rubidium silver yttrium fluoride (Rb<sub>2</sub>AgYF<sub>6</sub>) (Fm-3m, no. 225) was studied in TPSS, where its calculated E<sub>g</sub> (direct) equals 3.511 eV. Within DFT (PBEsol), wurtzite boron phosphide (+4.5% shear, axes [1-100] and [11-20]) is found to have a calculated E<sub>g</sub> (direct) of 2.096 eV. As measured, BP (F-43m) has a smallest direct gap of 4.25 eV (film, photo- and electroreflectance). Within hybrid DFT (HSE06), Cd3SbBr3 (Pm) is found to have a calculated E<sub>g</sub> (direct) of 1.384 eV. Lu2S3 (Pnma) (on the lattice of Bi2S3) was studied in HSE06+D3(BJ), where its calculated E<sub>g</sub> (direct) equals 2.743 eV.